DFT results

## Li2TaSe2 in P-4m2
DFT-PBEsol results
density of states within about 0.2 eV of the Fermi energy: 0.809 states/eV per atom

## Ni3Pd in #225
DFT (LDA) results
magnetization M: 0.46 μ_B/atom
experiment: Ni0.75Pd0.25 (alloy, Fm-3m): saturation moment per atom = 0.59 μB

## MoVS3Te in #156, +2.4% biaxial strain in the (0001) plane, other dimensions held
DFT (LDA) results
largest atomic spin magnetic moment: 0.317 Bohr magnetons

## CdS (cadmium monosulfide) in #186, +3.6% shear strain between [11-20] and [1-100]
DFT-PBE results
average distance from each atom to its closest neighbor: 2.565 angstrom
min. Cd–1NN distance: 2.564 angstrom
maximum first-shell bond length around cadmium: 2.574 angstrom

## WMoS4 in P-3m1
optB88-vdW results
V/N: 18.3 Å^3/atom

## Eu2GaAl3 in #166, -2.25% biaxial strain in the (0001) plane
DFT-PBEsol results
lattice strain Δd/d_0 of the (0001) planes: 1.231 %

## Al4P2AsSb in #25
DFT-PBEsol results
unit-cell edge length a: 4.025 angstrom
lattice parameter b: 8.061 angstrom
c-axis lattice parameter: 5.682 angstrom
density ρ: 3.301 g/cm3
average distance from each atom to its closest neighbor: 2.434 angstrom
min. Al–1NN distance: 2.405 angstrom

## CdMnSe2 in #6
DFT-PBEsol results
largest atomic spin magnetic moment: 4.034 Bohr magnetons

## Co3ZnSi5 in #156, +3.6% biaxial strain in the (0001) plane
DFT-r2SCAN results
remark: doubtful
density of states within about 0.2 eV of the Fermi energy: 0.515 states/eV per atom

## SnZnSeTe in #123
PET-MAD-S 1.6 (machine-learned potential) results
V/N: 25.5 Å^3/atom

## GeSi2N4 in #74, +1.12% shear strain between [010] and [001]
DFT-PBEsol results
static dielectric constant: 14.1

## MgSb2 in #38
DFT-PBE results
density of states within about 0.4 eV of the Fermi energy: 0.456 states/eV per atom